First-principles data

- orthorhombic CuAuS (copper gold sulfide) in Cmcm: Slack's formula on r2SCAN's elastic constants κ_L (Slack, 300 K) 0.23 W m⁻¹ K⁻¹
- monoclinic Ca₂Sn₃O₈ (calcium tin oxide) in C2/m: Slack's formula on r2SCAN's elastic constants κ_L (Slack, 300 K) 4.4 W m⁻¹ K⁻¹
- orthorhombic MgBeS₂ (magnesium beryllium sulfide) in Pna2₁: Slack's formula on r2SCAN's elastic constants κ_L (Slack, 300 K) 4.3 W m⁻¹ K⁻¹
- orthorhombic tetraindium triselenide in Pnnm: Slack's formula on r2SCAN's elastic constants κ_L (Slack, 300 K) 0.9 W m⁻¹ K⁻¹ [experimental value: thermal conductivity 1 W/(m K) (polycrystal, 298 K, spark plasma sintered, micron-sized grains)]
- Y2O2(O2) in C2/m: Slack's formula on r2SCAN's elastic constants κ_L (Slack, 300 K) 5.0 W m⁻¹ K⁻¹
- tetragonal CaBeSn₂As₄ (calcium beryllium tin arsenide) in I-4: Slack's formula on r2SCAN+rVV10's elastic constants κ_L (Slack, 300 K) 0.749 W m⁻¹ K⁻¹
- CuTaO3 in C2/m: Slack's formula on r2SCAN+U's elastic constants κ_L (Slack, 300 K) 1.3 W m⁻¹ K⁻¹
- calcite-type scandium borate: Slack's formula on r2SCAN's elastic constants κ_L (Slack, 300 K) 15.0 W m⁻¹ K⁻¹ [experimental value: thermal conductivity 23 W/(m K) (along c, 300 K, absolute steady-state longitudinal heat flow)]
- orthorhombic Gd₄O₄Se₃ in Amm2: Slack's formula on r2SCAN's elastic constants κ_L (Slack, 300 K) 2.2 W m⁻¹ K⁻¹
- zinc-blende GaN in F-43m: Slack's formula on r2SCAN's elastic constants κ_L (Slack, 300 K) 63.4 W m⁻¹ K⁻¹ [experimental value: GaN (wurtzite, P63mc): thermal conductivity 2 W/(cm K)]
- monoclinic BaTiP₂O₈ in C2/c: Slack's formula on r2SCAN's elastic constants κ_L (Slack, 300 K) 4.36 W m⁻¹ K⁻¹
- tetragonal silver gallium telluride in I-42d: Slack's formula on r2SCAN+rVV10's elastic constants κ_L (Slack, 300 K) 1.2 W m⁻¹ K⁻¹ [experimental value: thermal conductivity 1 W/(m K) (chalcopyrite, 300 K)]
- orthorhombic Ag₄Bi₂O₅ (silver bismuth oxide) in Pnna: Slack's formula on r2SCAN's elastic constants κ_L (Slack, 300 K) 0.361 W m⁻¹ K⁻¹
- zinc-blende beryllium selenide: Slack's formula on r2SCAN's elastic constants κ_L (Slack, 300 K) 43.9 W m⁻¹ K⁻¹
- LiBO2 in I-42d: Slack's formula on r2SCAN's elastic constants κ_L (Slack, 300 K) 46.7 W m⁻¹ K⁻¹
- cubic EuY₂O₄ (europium yttrium oxide) in Fd-3m: Slack's formula on r2SCAN's elastic constants κ_L (Slack, 300 K) 3.3 W m⁻¹ K⁻¹
- monoclinic La₂C₃N₆ in C2/m: Slack's formula on r2SCAN's elastic constants κ_L (Slack, 300 K) 1.7 W m⁻¹ K⁻¹
- monoclinic BaMn₂O₉As₂ in C2: Slack's formula on r2SCAN+U's elastic constants κ_L (Slack, 300 K) 2.1 W m⁻¹ K⁻¹
- monoclinic Sr₂P₂Se₆ in P2₁/c: Slack's formula on r2SCAN+rVV10's elastic constants κ_L (Slack, 300 K) 0.965 W m⁻¹ K⁻¹
- monoclinic TiSi₂O₆ in C2/c: Slack's formula on r2SCAN's elastic constants κ_L (Slack, 300 K) 12.1 W m⁻¹ K⁻¹
- MgSnP2 in I-42d: Slack's formula on r2SCAN's elastic constants κ_L (Slack, 300 K) 4.6 W m⁻¹ K⁻¹
- LiTaO2 in P63/mmc: Slack's formula on r2SCAN's elastic constants κ_L (Slack, 300 K) 24.06 W m⁻¹ K⁻¹
- monoclinic Sr₂Sn₃O₈ (strontium tin oxide) in C2/m: Slack's formula on r2SCAN's elastic constants κ_L (Slack, 300 K) 3.6 W m⁻¹ K⁻¹
- orthorhombic Bi₂TiO₅ (bismuth titanium oxide) in Cmc2₁: Slack's formula on r2SCAN's elastic constants κ_L (Slack, 300 K) 7.3 W m⁻¹ K⁻¹
- orthorhombic ZnCa₂Te₂S in Cmc2₁: Slack's formula on r2SCAN's elastic constants κ_L (Slack, 300 K) 3.8 W m⁻¹ K⁻¹
- tetragonal AgIn₅Se₈ (silver indium selenide) in P-42m: Slack's formula on r2SCAN+rVV10's elastic constants κ_L (Slack, 300 K) 0.9 W m⁻¹ K⁻¹
- monoclinic ordered CuTe₀.₅Se₁.₅ in Cc: Slack's formula on r2SCAN's elastic constants κ_L (Slack, 300 K) 1.07 W m⁻¹ K⁻¹
- orthorhombic Ga₂SnO₄ (gallium tin oxide) in Ama2: Slack's formula on r2SCAN's elastic constants κ_L (Slack, 300 K) 1.3 W m⁻¹ K⁻¹
- wolframite-type indium tantalate: Slack's formula on r2SCAN's elastic constants κ_L (Slack, 300 K) 6.1 W m⁻¹ K⁻¹
- LiGaO2 in Pna21: Slack's formula on r2SCAN's elastic constants κ_L (Slack, 300 K) 5.3 W m⁻¹ K⁻¹ [experimental value: thermal conductivity 17 W/(m K) (single crystal, 295 K, 3-omega)]
- Mg2Ge3O8 in C2/m: Slack's formula on r2SCAN's elastic constants κ_L (Slack, 300 K) 4.92 W m⁻¹ K⁻¹
- Al4B6O15 in R3: Slack's formula on r2SCAN's elastic constants κ_L (Slack, 300 K) 13.07 W m⁻¹ K⁻¹